First-principles data

With LDA, we obtain for the lead cadmium sulfide PbCdS2 (P3m1) (external pressure of 4.5 GPa) a calculated direct band gap of 1.665 eV.

With LDA, we obtain for the niobium tungsten selenide NbW3Se8 (Imm2) (under biaxial strain of +2% in the (010) plane, other dimensions fixed) (remark: doubtful) an electronic DOS in a window of about ±0.4 eV centered on the Fermi energy of 0.258 states/eV per atom.

With PET-OMat-S (machine-learned potential), we obtain for the tin sulfide SnS2 (P42/mnm) a mean atomic volume of 24.4 Å³ per atom.

Calculations on the W-Ni-Al compound WNiAl2 (Fm-3m) with PBE yield a density of 8.829 g/cc, a mean nearest-neighbour distance of 2.626 Å, a lattice parameter a of 6.065 Å and a mean W-site bond distance (CN = 8) of 2.626 Å.

With LDA, we obtain for ordered GeS0.5Se0.5 (Pmn21) a mean atomic volume of 20.5 Å³ per atom.

With PBE, we obtain for a 2D sheet of O3PbSe (-1.5% equibiaxial in-plane strain) an ionisation energy of 5.60 eV.

With HSE06, we obtain for the tin silicide SnSi11 (P-4m2) a calculated direct band gap of 0.890 eV.

Calculations on CSiTaW (C2/m) with PBE yield an electronic DOS in a window of about ±0.2 eV centered on the Fermi energy of 0.401 states/eV per atom.

Calculations on vacancy-ordered double perovskite Cl6Cs2Sn (Fm-3m) (biaxial ε∥ = -1.2%, (001) plane) with PBEsol yield a mean atomic volume of 30.5 Å³ per atom. Experiment gives unstrained Cl6Cs2Sn (Fm-3m) a volume of 30.78 Å³/atom (diffraction).

Calculations on Sc4Al3N7 (R-3m) (-1.5% biaxial strain in the (0001) plane) with LDA yield a calculated direct band gap of 1.407 eV.

With PBEsol, we obtain for the indium aluminum arsenide InAl5As6 (P3m1) (remark: doubtful) an ε(0) of 12.3.

Calculations on the Y-Sn compound YSn2 (Fd-3m) with MACE-MPA-0 (machine-learned potential) yield an E_f of -0.25 eV per atom. Experiment gives YSn2 (Cmcm) a formation enthalpy of -194.5 kJ/mol (direct isoperibol calorimetry).

With PBEsol, we obtain for the titanium niobium oxide TiNbO4 (I-4m2) a magnetic moment per atom of 0.09 μ_B/atom.

With MACE-MPA-0 (machine-learned potential), we obtain for AuBiAsCl (R3m) (remark: doubtful: it relaxed to a cell whose proportions differ from the given one's by over 8%) a C44 of 4.00 GPa, a polycrystalline Poisson's ratio ν (Hill average) of 0.350, a polycrystalline longitudinal sound velocity of 2.085 km s⁻¹, a polycrystalline shear wave velocity of 1.003 km s⁻¹ and a Debye temperature from elastic constants of 107.1 K.

With LDA, we obtain for BaSrTi2O6 (P4/mmm) (-1.5% biaxial strain in the (001) plane) (remark: doubtful) a harmonic mean of the directional hole effective masses of 1.121 m0.

With PBE, we obtain for In2ScAlO4 (P-3m1) a mean atomic volume of 13.5 Å³ per atom.

With LDA, we obtain for Hg2STe (R3m) a mean atomic volume of 28.8 Å³ per atom.

With r2SCAN, we obtain for the titanium molybdenum nitride TiMoN2 (P-6m2) (fixed ZrMoN2 cell) a mean nearest-neighbour distance of 2.211 Å and a mean Ti-site bond distance (CN = 6) of 2.279 Å.

With PBE, we obtain for Sn (Pm-3m) a bulk elastic modulus of 46 GPa. Experiment gives Sn (I41/amd) a bulk modulus of 58.2 GPa (cast).

Calculations on the bismuth telluride Bi2Te3 (R-3m) with HSE06@PBE yield a calculated direct band gap of 0.513 eV. As measured, it has a smallest direct gap of 0.18 eV.

Calculations on a 2D sheet of ordered W0.5Mo0.5Te2 with PBEsol yield a mean nearest-neighbour distance of 2.702 Å, a vertical distance between the top and bottom atoms of 3.612 Å, a lattice parameter a of 3.487 Å, a b of 6.039 Å and a mean Te-site bond distance (CN = 3) of 2.704 Å.

Calculations on SnSi3O8 (Immm) (-3% biaxial strain in the (001) plane, other dimensions held) with PBEsol yield a CBM effective mass of 0.38 m0.

Calculations on N8Si3Zr3 (R-3m) with PBE yield an electronic DOS in a window of about ±0.4 eV centered on the Fermi energy of 0.087 states/eV per atom.

With r2SCAN, we obtain for ordered CuIn0.25Ga0.75O2 (P-3m1) ([11-20]–[0001] shear strain: +2.25%) a CBM effective mass of 0.56 m0.

Calculations on Hf4TiC5 (R-3m) with PBE yield a mean atomic volume of 12.1 Å³ per atom.

With r2SCAN, we obtain for C7GeSi7Sn (P3m1) (+1% [0001] uniaxial strain) an electronic DOS in a window of about ±0.4 eV centered on the Fermi energy of 0.130 states/eV per atom.

With PBEsol, we obtain for CaPbTi2O6 (Pmm2) (remark: doubtful) a CBM effective mass of 0.96 m0.

With PBEsol, we obtain for the scandium indium nitride Sc6InN7 (R-3m) (biaxial ε∥ = -3%, (0001) plane) a lattice strain perpendicular to the (0001) planes of 1.488 %.

With optB88-vdW, we obtain for the sodium gold bromide NaAuBr3 (C2/m) ([001]–[010] shear strain: +2.25%) a calculated Eg of 0.35 eV.

Calculations on PbSeSnTe (P4/mmm) (-1.5% [001] uniaxial strain) with r2SCAN yield a lattice parameter a of 4.470 Å, a c of 6.184 Å, a density of 7.155 g/cc, a mean nearest-neighbour distance of 3.092 Å, a minimum distance from Te to its nearest neighbors of 3.092 Å and a maximum distance from Te to its first-shell neighbors of 3.161 Å.

With revPBE, we obtain for Ge3Si2Sn (I-4m2) an E_f of 0.08 eV per atom.

With PBEsol, we obtain for ordered In0.5Al0.5P0.5Sb0.5 (P3m1) a mean atomic volume of 27.0 Å³ per atom.